1. TiWAl10 [P312]: EAM (force field) incompressibility 68 GPa
2. berndtite (tin disulfide) [P-3m1]: r2SCAN+D3(BJ) calculated band-gap energy 1.8 eV; vs experimental value: band gap = 2.34 eV (indirect absorption edge at 5-300 K)
3. hafnium germanate [P-4m2], at 5 GPa: PBE average volume per atom 10 Å^3/atom; vs experimental value: HfGeO4 (I41/a) at ambient pressure: volume = 10.34 Å³/atom (diffraction)
4. ordered Hf0.5Zr0.5O2 [P2_1/m], +1% uniaxial strain along [100]: LDA calculated minimum direct band gap 4.253 eV
5. Mg2ZnO3 [P6_3/mmc]: PBE0 calculated band-gap energy 4.6 eV
6. B1 silver chloride, +1.5% shear strain between [001] and [110]: PBE ⟨dNN⟩ 2.808 Å, shortest bond length from Cl to its first coordination sphere 2.808 Å, maximum distance from Cl to its first-shell neighbors 2.808 Å
7. CuAu-I-type MnPd: MS2 magnetic moment per atom 0.0 Bohr magnetons per atom
8. Co4SnP [P-6m2], at 16 GPa: MACE-MPA-0 (machine-learned potential) average volume per atom 11 Å^3/atom
9. ZrPN3 [Amm2], on the lattice of TiPN3: PBEsol calculated band-gap energy 0.8 eV
10. chromium(III) selenide [R-3]: AM05 (remark: doubtful: it includes the strain energy of another functional's geometry) ΔHf -0.4 eV per atom; vs experimental value: Cr2Se3 (γ): formation enthalpy = -246.7 kJ/mol (298 K)
11. ordered Sn0.0625Si0.25Ge0.6875 [Pm], -1% biaxial strain in the (010) plane: r²SCAN calculated minimum direct band gap 0.249 eV
12. NbSnS2Se2, 2D slab: PBE ⟨dNN⟩ 2.570 Å, thickness between the outermost atoms 3.231 Å, lattice constant a 3.598 Å, cell parameter along the b axis 6.685 Å, mean distance between the niobium site and the 6 closest atoms 2.538 Å
13. Sn2ZnO3 [Cmm2], at 3 GPa: r2SCAN+D3(BJ) maximum distance from Sn to its first-shell neighbors 2.198 Å, relative volume change -8.168 %
14. PbHfSi3O9 [P-6c2]: r²SCAN electron band mass 1.56 m₀
15. Li2AuSn [F-43m], +2.4% biaxial strain in the (111) plane, other dimensions held: rev-vdW-DF2 calculated band-gap energy 0.0 eV
16. orthorhombic perovskite barium titanate: PBEsol average volume per atom 13 Å^3/atom; vs experimental value: volume = 12.85 Å³/atom (diffraction)
17. Fe9Pt2Pd [P4/mmm]: r²SCAN magnetic moment per atom 2.3 Bohr magnetons per atom
18. AgInSn [Cm], -1% biaxial strain in the (010) plane: revPBE DOS near EF (about ±0.2 eV) 0.417 states/eV per atom
19. Hf2TaMoSi4 [Pmm2]: AM05 DOS near EF (about ±0.2 eV) 0.433 states/eV per atom
20. Ir2Ni6TiSi3 [Pm]: r²SCAN mean distance between the titanium site and the 10 closest atoms 2.530 Å
21. ordered W0.25Mo0.75S1.25Se0.75 [Cm]: PBE+D3(BJ) shortest bond length from S to its first coordination sphere 2.398 Å, maximum distance from S to its first-shell neighbors 2.414 Å
22. Sr2CdAlBi4 [I-4m2]: LDA DOS near EF (about ±0.2 eV) 0.253 states/eV per atom
23. aluminum selenide [R3]: LDA orientationally averaged effective hole mass (harmonic average) 1.123 m₀
24. WMoS2Te2 [P-6m2]: rVV10 lattice constant a 3.391 Å, unit-cell parameter c 13.44 Å, calculated density 7.435 g/cm^3, ⟨dNN⟩ 2.611 Å, shortest bond length from Te to its first coordination sphere 2.736 Å, maximum distance from Te to its first-shell neighbors 2.736 Å